DFT results

Compound & Space group & Method & Average volume per atom [A^3/atom] & measured \\
\hline
Al17Si2P17 & R3m & r2SCAN & 21 & - \\
h-boron nitride & No. 194 & HSE06+D3 & 9 & volume 9.04 Å³/atom (diffraction) \\
monoclinic cupric oxide & No. 15 & r2SCAN+U+rVV10 & 10 & volume 10.13 Å³/atom (diffraction) \\
Cs$_5$Ge$_3$ & No. 1 & r2SCAN & 62 & - \\
Cu$_3$S$_4$ & No. 227 & r2SCAN & 16 & - \\
KW$_2$N$_3$ & No. 187 & r2SCAN & 12 & - \\
YbHf$_2$N$_2$ & No. 166 & r2SCAN & 15 & - \\
Ba$_3$Ge$_2$Bi$_3$(OH)$_3$ & No. 12 & r2SCAN+rVV10 & 24 & - \\
ordered Hf$_{0.75}$Zr$_{0.25}$O$_2$ & No. 1 & r2SCAN & 12 & - \\
Ti$_2$Si & No. 140 & r2SCAN & 15 & - \\
CsHf8N11 & P-3m1 & r2SCAN & 19 & - \\
LaY$_3$Hf$_2$Ta$_2$N$_{10}$ & No. 38 & r2SCAN & 13 & - \\
RuC2O2I2 & P-1 & r2SCAN+rVV10 & 23 & - \\
Sc4ZrC3SbHF & P63mc & r2SCAN & 14 & - \\
Ca$_4$Al$_2$Si$_2$O$_{11}$ & No. 5 & r2SCAN & 11 & - \\
barium fluoride & No. 189 & r2SCAN & 18 & BaF2 (Fm-3m): volume 19.86 Å³/atom (diffraction) \\
arsenic selenide & No. 146 & r2SCAN+rVV10 & 30 & As2Se3 (P21/c): volume 25.93 Å³/atom (diffraction) \\
Ga15AlSn7SiO40 & Pm & r2SCANh & 12 & - \\
Rb2Ti(IO3)6 & R-3 & r2SCAN & 16 & volume 15.81 Å³/atom (296 K, diffraction) \\
MnCu2P2 & P-3m1 & r2SCAN & 14 & - \\
Hg$_4$Ti$_6$Ta$_4$O$_{25}$ & No. 3 & r2SCAN+U & 12 & - \\
monoclinic vanadium ditelluride & - & r2SCAN+rVV10 & 26 & - \\
Cs$_2$Pd$_9$Pt$_4$Rh$_2$Te$_{30}$ & No. 162 & r2SCAN+rVV10 & 27 & - \\
Pr2Ti2O7 & Fd-3m & r2SCAN & 13 & - \\